First-principles data

With SevenNet-0 (machine-learned potential), we obtain for SiGe (space group Pm) (-1.6% uniaxial strain along [010]) a V/N of 21.9 Å³ per atom.
Calculations on MgPb (space group Pmma) (-1.5% isotropic strain within the (001) plane) with DFT-PBEsol yield a V/N of 24.7 Å³ per atom.
Calculations on F3Fe (space group Pm-3m) (+1.6% isotropic strain within the (001) plane) with PET-OMat-S (machine-learned potential) yield a V/N of 15.3 Å³ per atom. Experiment gives unstrained F3Fe (R-3c) a volume of 12.98 Å³/atom (diffraction).
Calculations on ZrCoH3 (space group Cmcm) with DFT-PBE yield a V/N of 7.9 Å³ per atom.
Calculations on Cu6Eu2P5 (space group I4/mmm) with PBE+U yield a V/N of 15.8 Å³ per atom. When Cu6Eu2P5 (I4/mmm) is measured, the volume is 15.72 Å³/atom (293 K, diffraction).
With DFT (LDA), we obtain for Cd2Sb2Te5 (space group P-3m1) a V/N of 29.0 Å³ per atom.
With DFT-PBEsol, we obtain for CdHgS5Zn3 (space group R3m) (-0.8% isotropic strain within the (0001) plane) a V/N of 21.3 Å³ per atom.
Calculations on O6Sn2TaTi (space group Pmm2) with SevenNet-l3i5 (machine-learned potential) yield a V/N of 13.3 Å³ per atom.
With r2SCAN+rVV10, we obtain for La2NiO6Sn (space group P21/c) (FM spin arrangement) a V/N of 12.8 Å³ per atom.
Calculations on CGeSiTa (space group R3m) with DFT-PBE yield a V/N of 17.0 Å³ per atom.
Calculations on AlGa5In2N8 (space group Cm) (+4.5% isotropic strain within the (100) plane) with GFN1-xTB (tight binding) yield a V/N of 14.7 Å³ per atom.
Calculations on AuPdSn8 (space group C222) (-0.8% isotropic strain within the (010) plane) with rSCAN yield a V/N of 24.6 Å³ per atom.
Calculations on Co3Ag3Sn2 (space group P4mm) (at 10 GPa) with DFT-PBE yield a V/N of 14.9 Å³ per atom.
Calculations on As2Cu3I2Ta (space group Cmm2) (+0.75% isotropic strain within the (010) plane) with DFT-PBEsol yield a V/N of 24.1 Å³ per atom.
Calculations on C4MnY2 (space group Ibam) with DFT-PBE yield a V/N of 13.1 Å³ per atom.
With DFT-r2SCAN, we obtain for high cristobalite (O2Si) (uniaxial strain ε = +1.2% along [001]) a V/N of 16.9 Å³ per atom. When unstrained O2Si (Fd-3m) is measured, the volume is 15.04 Å³/atom (diffraction).
With TPSS, we obtain for NiTi (space group Pmma) (at a pressure of 9 GPa) a V/N of 12.5 Å³ per atom. As measured, NiTi (P21/m) at ambient pressure has a volume of 13.70 Å³/atom (diffraction).
With DFT-PBEsol, we obtain for 3C-CSi (space group F-43m) a V/N of 10.5 Å³ per atom. In experiments on it, the volume is 10.35 Å³/atom (diffraction).
Calculations on FeNi3 (space group P4/mmm) with PET-OMat-S (machine-learned potential) yield a V/N of 11.0 Å³ per atom. As measured, FeNi3 (Pm-3m) has a volume of 11.14 Å³/atom (diffraction).
With DFT-PBE, we obtain for CoFe6Mn (space group Pmm2) (at a pressure of 4 GPa) a V/N of 10.1 Å³ per atom.
With DFT-PBEsol, we obtain for NbVNi6 (space group C2/m) (-1% uniaxial strain along [001]) a V/N of 11.3 Å³ per atom.
With DFT-PBE, we obtain for AgBa2Si3 (space group Fddd) (uniaxial strain ε = -2.4% along [001]) a V/N of 26.4 Å³ per atom. In experiments on unstrained AgBa2Si3 (Fddd), the volume is 26.30 Å³/atom (diffraction).
Calculations on CdIn2Se2Te2 (space group Ama2) with MACE-MPA-0 (machine-learned potential) yield a V/N of 34.1 Å³ per atom.
With PET-MAD-S 1.6+D3(BJ) (machine-learned potential), we obtain for Pb2HfTiO6 (space group I4/m) (+1.6% biaxial strain in the (001) plane) a V/N of 13.2 Å³ per atom.
Calculations on Ag4Cr3LiO8 (space group R-3m) with PBE+U yield a V/N of 11.7 Å³ per atom.
Calculations on FeMnNi5Pd (space group P4/mmm) (+1.6% isotropic strain within the (100) plane) with MACE-MPA-0 (machine-learned potential) yield a V/N of 12.2 Å³ per atom.
Calculations on Nb2S5 (space group I4/mmm) with WC yield a V/N of 34.0 Å³ per atom.
Calculations on ordered Cd0.5Zn0.5Te (space group P3m1) (+0.8% isotropic strain within the (0001) plane) with bond-order (force field) yield a V/N of 31.0 Å³ per atom.
Calculations on O9Ru2SnSr3 (space group P4/mmm) with MACE-MPA-0 (machine-learned potential) yield a V/N of 13.1 Å³ per atom.
With r2SCAN+rVV10, we obtain for BaO6SrZr2 (space group Imm2) (at a pressure of 16 GPa) a V/N of 13.2 Å³ per atom.
With DFT-PBEsol, we obtain for GeMgN2 (space group P21/c) a V/N of 12.5 Å³ per atom.
With CHGNet 0.3.0 (machine-learned potential), we obtain for AlBi2FeO6 (space group P4/mmm) a V/N of 11.6 Å³ per atom.